{"compound": "tetragonal Nb₅HfB₄", "space_group": "P4/m, No. 83", "method": "mBEEF", "heat of formation [eV atom⁻¹]": -0.59}
{"compound": "Pt3Cu2", "space_group": "P4/m", "method": "HSE06", "calculated band gap Eg [eV]": 0.00}
{"compound": "rhombohedral MnLa₂MgO₆", "space_group": "R3̄, No. 148", "method": "SOGGA", "maximum spin magnetic moment on a single atom [Bohr magnetons]": 2.661}
{"compound": "orthorhombic As₂S₃", "space_group": "Pnma, No. 62", "system": "Ge_As defect (5-fold site), 12.5% Ge", "method": "r²SCAN+D3(BJ)", "calculated largest Eg near the Fermi energy [eV]": 0.543, "calculated energy gap between occupied and unoccupied states [eV]": 0.000, "observed": "undoped As2S3 (amorphous): optical gap 2.36 eV (298 K, Tauc gap)"}
{"compound": "hexagonal SnFe₃Hf₂", "space_group": "P6₃/mmc, No. 194", "method": "HSE06", "DOS within ~0.4 eV of EF [states/eV per atom]": 0.455, "spin polarization near the Fermi level [%]": -12.80, "maximum spin magnetic moment on a single atom [Bohr magnetons]": 2.787}
{"compound": "monoclinic Al₂Ga₅As₆Sb", "space_group": "Cm, No. 8", "system": "neutral Ga_Al defect (next to 4 As), 42-atom cell", "method": "HSE06", "calculated largest Eg near the Fermi energy [eV]": 0.595, "calculated energy gap between occupied and unoccupied states [eV]": 0.595}
{"compound": "BaPd6Si4", "space_group": "P-6m2", "system": "neutral Si interstitial, 33-atom cell", "method": "PBEsol", "DOS within ~0.4 eV of EF [states/eV per atom]": 0.402}
{"compound": "stannite SnCoCu₂S₄", "system": "Mn_Cu defect, 1 in 8", "method": "r2SCAN", "remark": "doubtful: the moment doesn't fit the electron count, so bands are partly filled on this k-mesh", "total spin moment ms of the cell [Bohr magnetons]": 4.879, "maximum spin magnetic moment on a single atom [Bohr magnetons]": 4.279}
{"compound": "PtPd2Al", "space_group": "I4/mcm", "system": "(101) surface, 11.1 Å film", "method": "mBEEF", "calculated band gap Eg [eV]": 0.00}
{"compound": "tetragonal AuPdTi₃Zr", "space_group": "I4/mmm, No. 139", "method": "r²SCAN+SOC", "DOS within ~0.4 eV of EF [states/eV per atom]": 0.797, "energy relative to the composition-weighted average of Zr₄PdAu and Ti₄PdAu in their P4/mmm forms [meV per atom]": 33.90}
{"compound": "monoclinic TiSi₃C₄", "space_group": "Cm, No. 8", "method": "r2SCAN", "heat of formation [eV atom⁻¹]": -0.26}
{"compound": "PtPdZn4", "system": "(100) film, about 8 Å thick (on the ordered crystal's own axes), with Cd for the outermost Zn", "method": "v2-sregTM", "DOS within ~0.2 eV of EF [states/eV per atom]": 0.345}
{"compound": "orthorhombic AlV₃(010) slab", "space_group": "Cmmm, No. 65", "system": "4.2 Å film", "method": "HSE06", "DOS within ~0.2 eV of EF [states/eV per atom]": 0.743}
{"compound": "hexagonal Ga₂Cu₃Y(101̄0) slab", "space_group": "P6₃/mmc, No. 194", "system": "10.6 Å film", "method": "PBEsol", "DOS within ~0.2 eV of EF [states/eV per atom]": 0.483}
{"compound": "tetragonal AlGa₂BN₄", "space_group": "P4̄2m, No. 111", "system": "neutral Nᵢ defect, 32-atom cell", "method": "r2SCAN", "total spin moment ms of the cell [Bohr magnetons]": 1, "maximum spin magnetic moment on a single atom [Bohr magnetons]": 0.423}
{"compound": "Mn3FeNi12", "space_group": "Cmmm", "system": "neutral Ni vacancy (site 4 of 5), 32-atom cell", "method": "BEEF-vdW", "DOS within ~0.4 eV of EF [states/eV per atom]": 0.960, "spin polarization near the Fermi level [%]": -13.37, "total spin moment ms of the cell [Bohr magnetons]": 39.04, "maximum spin magnetic moment on a single atom [Bohr magnetons]": 3.422}
{"compound": "SnO", "space_group": "P212121", "method": "r2SCAN", "calculated largest Eg near the Fermi energy [eV]": 0.925, "calculated energy gap between occupied and unoccupied states [eV]": 0.925, "observed": "SnO (P4/nmm): band gap 0.7 eV"}
{"compound": "rhombohedral WSn₃Cd₃O₁₂", "space_group": "R3, No. 146", "system": "neutral Cd_Sn defect, 38-atom cell, from the pure elements", "method": "AM05", "remark": "doubtful: it includes the strain energy of another functional's geometry", "defect formation enthalpy ΔHf [eV]": 4.84}
{"compound": "tetragonal PdTa(100) slab", "space_group": "P4/nmm, No. 129", "system": "4.9 Å film", "method": "HSE06", "remark": "doubtful: it includes the strain energy of another functional's geometry", "surface energy [J m⁻²]": 2.65}
{"compound": "tetragonal Au₄Ni₅", "space_group": "I4/mmm, No. 139", "method": "EAM (force field)", "Hill shear modulus [GPa]": 35.30, "Young's modulus E in the Hill approximation [GPa]": 97.52, "elastic stiffness coefficient c11 [GPa]": 202.9, "elastic stiffness coefficient c12 [GPa]": 84.22, "elastic stiffness coefficient c13 [GPa]": 122.5, "elastic stiffness coefficient c33 [GPa]": 166.4}
{"compound": "SbTe", "space_group": "P-3m1", "system": "P substituting for Sb (site 2 of 3), 1 in 24", "method": "rVV10", "substitutional energy [eV]": 0.84}
{"compound": "monoclinic Ga₂Al₂Pd₂Sc₃", "space_group": "Pm, No. 6", "method": "MS-PBEl", "DOS within ~0.4 eV of EF [states/eV per atom]": 0.549}
{"compound": "monoclinic VMoTa₄C₆(100) slab", "space_group": "C2/m, No. 12", "system": "9.3 Å film", "method": "HSE06", "remark": "doubtful: it includes the strain energy of another functional's geometry", "surface energy [J m⁻²]": 3.41}
{"compound": "monoclinic ordered HfTaSe₃.₅Te₀.₅", "space_group": "Pm, No. 6", "system": "Cl_Se defect (site 5 of 7), 1 in 14", "method": "BEEF-vdW", "substitutional energy [eV]": -0.51}
{"compound": "monoclinic ordered Hf₀.₆Zr₀.₄Se₂", "space_group": "C2/m, No. 12", "system": "2D slab, 1 layer", "method": "vdW-DF3-opt1", "E_vac − E_CBM [eV]": 5.23}
{"compound": "monoclinic ordered MgSi₀.₅Ge₀.₅O₃", "space_group": "Cm, No. 8", "method": "MACE-MPA-0 (machine-learned potential)", "remark": "doubtful: it relaxed to a cell whose proportions differ from the given one's by over 8%", "heat of formation [eV atom⁻¹]": -2.40}
{"compound": "orthorhombic SnCdPAs", "space_group": "I2₁2₁2₁, No. 24", "system": "Sb_As defect, 1 in 8", "method": "HSE06", "calculated largest Eg near the Fermi energy [eV]": 0.656, "calculated energy gap between occupied and unoccupied states [eV]": 0.656}
{"compound": "tetragonal In₂Ni₁₂MoV", "space_group": "I4/mmm, No. 139", "method": "vdW-DF3-opt2", "DOS within ~0.4 eV of EF [states/eV per atom]": 0.783}
{"compound": "hexagonal InHf₄C₂As", "space_group": "P6̄m2, No. 187", "method": "PBEsol", "lowest zone-center optical phonon frequency (negative if imaginary) [cm⁻¹]": 62.30}
{"compound": "orthorhombic WNbTaSi₆(100) slab", "space_group": "Fmm2, No. 42", "system": "9.2 Å film", "method": "HSE03", "remark": "doubtful: it includes the strain energy of another functional's geometry", "surface energy [J m⁻²]": 2.27}
{"compound": "hexagonal ScS(101̄0) slab", "space_group": "P6₃/mmc, No. 194", "system": "9.2 Å film", "method": "HISS", "DOS within ~0.2 eV of EF [states/eV per atom]": 0.488}
{"compound": "K2AuAsS4", "space_group": "P21/m", "system": "neutral Au-on-As antisite, 32-atom cell", "method": "HSE06", "calculated largest Eg near the Fermi energy [eV]": 0.579, "calculated energy gap between occupied and unoccupied states [eV]": 0.515}